Computed values

We ran DFT (PBE) on AgCrSe2 (R3m, no. 160) (with +1% equibiaxial strain applied parallel to (0001)) and found that its lattice parameter a is 3.792 Å and its c-axis lattice parameter is 20.91 Å. When unstrained AgCrSe2 (hexagonal delafossite-type, polar R3m) is measured, a = 3.682, c = 21.233 Å (300 K, hexagonal setting, powder X-ray diffraction).